[GGA-PBE] orthorhombic Ta3VO10 [Pmm2]: computed band gap = 1.04 eV
[GW (G₀W₀@PBE)] tetragonal LaNbO4 [P-4m2]: computed band gap = 2.35 eV [experiment: LaNbO4 (C2/c): optical gap = 4.35 eV (from a fit that allows for excitons, at an unstated temperature, by diffuse reflectance, on a powder)]
[HSE06@PBE] orthorhombic H2Mg2SiO5 [Imm2], -1% biaxial strain in the (001) plane: computed band gap = 6.20 eV
[DFT-LDA] tetragonal perovskite SrHfO3, -2.25% biaxial strain in the (001) plane, other dimensions held: computed band gap = 4.18 eV [experiment: unstrained SrHfO3 (cubic perovskite, Pm-3m): band gap = 6.1 eV]
[DFT-LDA] Au4NCl [I-4m2], at 16 GPa: computed band gap = 0.00 eV
[GGA-PBEsol] cubic Ge3Sn [Fm-3m]: computed band gap = 0.00 eV
[GGA-PBE] Li3BIn [Pm-3m]: computed band gap = 0.00 eV
[r2SCAN meta-GGA] orthorhombic OsB2 [Pmmn], at 12 GPa: computed band gap = 0.00 eV [experiment: OsB2 (Pmmn) at ambient pressure: band gap = 0 eV (a metal, no gap)]
[BLYP] SbPbPCl, sheet: computed band gap = 0.00 eV
[HSE06 hybrid DFT] tetragonal GeSn5N8 [I-4]: computed band gap = 1.27 eV
[GFN1-xTB (tight binding)] SnGeSi6 [P1] (remark: doubtful: the gap is so narrow that the bands may be crossed or inverted): computed band gap = 0.07 eV
[PBE0@PBE] cubic CsTlCl3 [Fm-3m], -2% biaxial strain in the (001) plane: computed band gap = 2.07 eV [experiment: unstrained CsTlCl3 (perovskite): optical gap = 2.5 eV (approximate)]
[HSE06@PBE] tetragonal LuSi2NbO8 [I-4m2], +1.2% biaxial strain in the (100) plane: computed band gap = 4.88 eV
[rSCAN] R-Nb2O5 [C2/m], -1% uniaxial strain along [100]: computed band gap = 2.61 eV [experiment: unstrained Nb2O5 (U3O8 type): band gap = 3.3 eV]
[optB88-vdW] tetragonal AgInCr2O8 [I-4], +1.6% biaxial strain in the (001) plane, other dimensions held (remark: doubtful): computed band gap = 0.39 eV
[PBE0] trigonal Al3As2Sb [P3m1]: computed band gap = 2.02 eV